DFT results

[PBEsol] SnSi5C6 (space group P3m1), +1.5% biaxial strain in the (10-10) plane: volume = 12 Å³ per atom
[MACE-MPA-0 (machine-learned potential)] DyYN2 (space group #123): lowest optical phonon at the zone centre (negative if imaginary) = 133.3 cm⁻¹
[r2SCAN+D4] monoclinic KO3Cl, +2.25% [100]/[010] shear strain: static permittivity = 4 [experimental value: unstrained KO3Cl (P21/m): static permittivity = 5.1 (298 K, at 2 MHz)]
[r2SCAN] RuCo3Si8 (space group #166), uniaxial [1-100] strain of +2.4%: calculated band gap = 0.0 eV
[PET-OMat-S (machine-learned potential)] HfWMoC2 (space group R3m): energy of formation = -0.3 eV per atom
[LDA] TaRu3 (space group #221), uniaxial [110] strain of +1%: volume = 14 Å³ per atom
[PET-OMAD-S (machine-learned potential)] Lu4IrAuAg2 (space group #166): elastic constant C44 = 31.98 GPa
[LDA] YMg3Si2 (space group #191): calculated band gap = 0.0 eV
[r2SCAN] Ba2FeTaO6 (space group #123), uniaxial [110] strain of -4.5% (remark: not the ground state): net moment = 0.5 μB per atom
[PBE] AuTe2I (space group #51), biaxially strained by -1.2% in the (001) plane: volume = 33 Å³ per atom [experimental value: unstrained AuTe2I (Pmma): volume = 30.24 Å³/atom (diffraction)]
[HSE06] NiPO3, 2D form (remark: not the ground state): calculated band gap = 4.1 eV
[LDA] La2GaInO6 (space group #148) (remark: doubtful): hole mass (harmonic mean over directions) = 1.401 m_e
[PET-OMat-S (machine-learned potential)] Ba2AgAuBi2 (space group #187), uniaxial [0001] strain of -3%: volume = 33 Å³ per atom
[LDA (VWN)] NaLaTi2O6 (space group I-42m), +2.4% biaxial strain in the (001) plane: calculated smallest direct gap = 1.944 eV
[PBE+D3(BJ)] w-BN (space group #186): mean electronic relative permittivity = 4.601, long-wavelength refractive index (mean over directions) = 2.145, birefringence (extraordinary less ordinary index) = 0.037 [experimental value: BN (cubic (zincblende), F-43m): refractive index = 2.117 (at 589 nm, 300 K); BN (cubic, F-43m): electronic permittivity = 4.5 (300 K); BN (hexagonal layered (hBN), P63/mmc): size of the birefringence = 0.9 (single crystal, at 250 nm, optically negative, imaging spectroscopic ellipsometry)]
[r2SCAN] Li2HfMoO6 (space group #146): calculated smallest direct gap = 3.503 eV
[MACE-MPA-0 (machine-learned potential)] Sr2HfSnO6 (space group #12), biaxially strained by +2% in the (001) plane: volume = 14 Å³ per atom
[PBEsol] B1 MgO, biaxially strained by +4.5% in the (111) plane: energy relative to the unstrained cell = 41.21 meV/atom, mean in-plane stress, positive in tension = 14.82 GPa
[PBE] SnSe2, 2D form, in-plane uniaxial ε = +1.2%, ⊥ shortest lattice translation: energy relative to the unstrained cell = 1.047 meV/atom, uniaxial stress, positive in tension = 0.651 N/m
[LDA] ReSSe, sheet: density of states within about 0.2 eV of the Fermi level = 0.510 states/eV per atom
[MACE-MPA-0 (machine-learned potential)] SiGe (space group #194): shear modulus (Hill average) = 21.51 GPa, Young's modulus (Hill average) = 59.01 GPa, energy relative to the I-4m2 structure = 343.8 meV/atom
[PBEsol] TlGaS2, 2D form, under an in-plane biaxial strain of +2% (remark: doubtful): ionization potential = 6.7 eV
[PBE+D3(BJ)] 3R-NbSe2, biaxially strained by -4.5% in the (0001) plane: density of states within about 0.2 eV of the Fermi level = 0.845 states/eV per atom, mean Fermi velocity = 2.545 10⁵ m/s, energy relative to the unstrained cell = 56.48 meV/atom, mean in-plane stress, positive in tension = -10.15 GPa
[PBE] NaV2O5 (space group #63) (remark: doubtful: it includes the strain energy of another functional's geometry): energy of formation = -2.3 eV per atom
[PBEsol] GaAlN2 (space group #166), 6 GPa: volume = 9 Å³ per atom
[LAK] NiPt (space group #164) (remark: doubtful): volume = 14 Å³ per atom
[PET-OMat-S (machine-learned potential)] LaGa3 (space group Pm-3m): energy of formation = -0.5 eV per atom
[LDA] GaAl5N6 (space group P3m1): volume = 10 Å³ per atom
[PBEsol] CuRh2Se4 (space group #227), biaxially strained by -0.5% in the (110) plane: density = 7.293 g/cm³, mean distance to the nearest neighbour = 2.399 Å, shortest distance from Rh to its first shell of neighbours = 2.462 Å, longest distance from Rh to its first shell of neighbours = 2.465 Å, strain normal to the (110) plane = 0.673 %
[AM05] LiPbSi (space group #194) (remark: doubtful): density of states within about 0.2 eV of the Fermi level = 0.400 states/eV per atom
[HSE06] Bi4GeTe7 (space group P-3m1): calculated smallest direct gap = 0.911 eV [experimental value: band gap = 0.21 eV (powder, temperature dependence of resistivity in the intrinsic region)]
[r2SCAN+D3(BJ)] InGaAl2Se6 (space group R3), +2% uniaxial strain along [11-20]: calculated smallest direct gap = 0.852 eV